crystal; space group; case; theory; volume [Å^3/atom]; experiment
tetragonal HfPt2Ni intermetallic; I4/mmm; -; PET-OMat-S (machine-learned potential); 15.4; -
Rb2VSeCl5; I4mm; -; r2SCAN; 27.5; -
Ruddlesden–Popper Sr3Ti2O7; I4/mmm; +0.75% biaxial strain in the (100) plane; rigid-ion Morse (force field); 13.2; unstrained Sr3Ti2O7 (I4/mmm): volume 12.92 Å³/atom (diffraction)
SrCuGe; P63/mmc; -; PBEsol; 22.8; -
In2B2Al3As7; R3m; -; TM; 21.5; -
tetragonal lutetium zirconium nitride (LuZrN2); P4/mmm; -; LDA; 11.9; -
monoclinic ScSbRu2O6; C2/m; -; MACE-MPA-0 (machine-learned potential); 11.8; -
cubic chromium germanide (Cr3Ge); Pm-3n; -1% uniaxial strain along [111]; r2SCAN; 11.6; -
tetragonal In4NPAs2; P-4m2; -; GFN1-xTB (tight binding); 24.2; -
rhombohedral Ru2RhNi2Ga5 intermetallic; R-3m; -1% uniaxial strain along [0001]; PBEsol; 12.8; -
tetragonal Ti4RuZn intermetallic; P4/mmm; -; optPBE-vdW; 15.9; -
tetragonal TiMoCo3Pt3 intermetallic; P-4m2; -1.5% biaxial strain in the (001) plane; EAM (force field); 13.7; -